DFT results

Calculations on orthorhombic Cr2WMoN4 (No. 25) (+1.5% biaxial strain in the (001) plane) with SevenNet-0 (machine-learned potential) yield an energy relative to the unstrained cell of 8.229 meV/atom and a mean in-plane stress, positive in tension of 9.143 GPa.
With DFT (PBEsol), we obtain for hexagonal BaTl2 (No. 194) (+1.5% biaxial strain in the (0001) plane) a volume of 33.6 Å³/atom.
Measurements on ZnGeP2 (I-42d) find a volume of 20.05 Å³/atom (diffraction). Calculations on chalcopyrite zinc germanium diphosphide with DFT (PBEsol) yield a volume of 19.7 Å³/atom.
With DFT (PBE), we obtain for SiO2 (P6222) an energy relative to the P3221 structure of 2.22 meV/atom.
Calculations on monoclinic GaIn2Sb3 (No. 9) with PBEsol+D3(BJ) (remark: doubtful: it includes the strain energy of another functional's geometry) yield a formation energy of -0.02 eV/atom.
With hybrid DFT (HSE06), we obtain for monoclinic NaAuBr3 (No. 12) a calculated band gap of 0.85 eV.
With DFT (LDA), we obtain for SnMgO2 (P4mm) (at 8 GPa) a volume of 13.6 Å³/atom.
With DFT (PBE), we obtain for CrFePt2P2 (P-62m) a density of 11.04 g/cm³, a mean distance to the nearest neighbour of 2.325 Å, a lattice constant a of 6.293 Å, a lattice constant c of 7.366 Å and a mean distance from the Pt site to its 12 nearest neighbours of 2.730 Å.
With HSEsol, we obtain for otavite (cadmium(II) carbonate) (No. 167) a calculated band gap of 4.38 eV.
Calculations on tetragonal TiAu4 (No. 87) with DFT (LDA) yield a volume of 16.3 Å³/atom.
With GFN1-xTB (tight binding), we obtain for orthorhombic AlB3N3P (No. 44) (at 6 GPa) (remark: doubtful) an electron effective mass of 0.89 m_e.
Experiment gives TiO2 (Pbcn) a band gap of 3.18 eV (powder, nanostructure, valence-loss EELS and UV-VIS diffuse reflectance). Calculations on titanium(IV) oxide-II with PBEsol0 yield a calculated band gap of 4.84 eV.
Calculations on W3MoO12 (Pmm2) (-0.8% biaxial strain in the (001) plane) with DFT (PBEsol) yield a lowest optical phonon at the zone centre (negative if imaginary) of -193.4 cm⁻¹.
In the lab, unstrained LaAgOS (P4/nmm) shows a volume of 18.74 Å³/atom (diffraction). With DFT (PBE), we obtain for trigonal lanthanum silver oxysulfide (LaAgOS) (No. 156) (+1.6% biaxial strain in the (0001) plane) a volume of 23.0 Å³/atom.
Calculations on monoclinic InGaAlP3 (No. 8) (-1% uniaxial strain along [010]) with PBE0@PBE yield a calculated band gap of 2.79 eV.
With PBE+D3(BJ), we obtain for trigonal Mo2SSe2Te (No. 156) (+6.75% shear strain between [11-20] and [0001]) (remark: without LO-TO splitting) a highest zone-center phonon of 426 cm-1.